First-principles data

When GdScO3 (Pnma) is calculated with HISS, the highest spin magnetic moment among all atomic sites is 6.927 μB.
We ran r2SCAN+D4 on a sheet of CuF3 and found that its highest spin magnetic moment among all atomic sites is 1.205 μB.
When a Mg_Al center (site 4 of 5) in ordered In0.375Al0.625N (Cm) (1-in-10 replacement) is calculated with HLE17, the highest spin magnetic moment among all atomic sites is 0.181 μB.
When a freestanding sheet of CrGaSe3 (Cmc21) (1 monolayer) is calculated with LDA, the highest spin magnetic moment among all atomic sites is 3.313 μB.
We ran HSE06 on the (100) surface of BiMnO3 (Pnma) (5.6 Å film) and found that its highest spin magnetic moment among all atomic sites is 3.403 μB.
When a neutral O interstitial in MnSb4Se7 (C2/m) (36-atom cell) is calculated with HSEsol (remark: not the ground state), the highest spin magnetic moment among all atomic sites is 4.492 μB.
When N substituting for O (5-fold site) in Ca6TiO8 (Fm-3m) (6.25% N) is calculated with MS-PBEl (remark: doubtful: the cells may be in different spin or electronic states, so their differences needn't come from the stated change), the highest spin magnetic moment among all atomic sites is 0.489 μB.
When Chevrel phase PuMo6Se8 is calculated with HSE06, the highest spin magnetic moment among all atomic sites is 4.920 μB.
When a (110)-cut slab of InMnI3 (≈8-Å-thick layer with the outermost I substituted by Br, indices in the ordered crystal's lattice basis) is calculated with LDA, the highest spin magnetic moment among all atomic sites is 4.192 μB.
When Rb2MnHgCl6 (10-10) (R-3) (8.4 Å thick film) is calculated with r2SCAN+rVV10 (remark: not the ground state), the highest spin magnetic moment among all atomic sites is 4.473 μB.
When KMnF3 (I4/mcm) is calculated with DD-RSH-CAM (remark: not the ground state), the highest spin magnetic moment among all atomic sites is 4.727 μB. In the lab, KMnF3 (Pnma) shows an ordered moment of 4.8 μB (for Mn, 10 K, neutron powder diffraction).
When RbMnVCl6 (11-20) (P312) (6.3 Å thick film) is calculated with PBEsol, the highest spin magnetic moment among all atomic sites is 4.225 μB.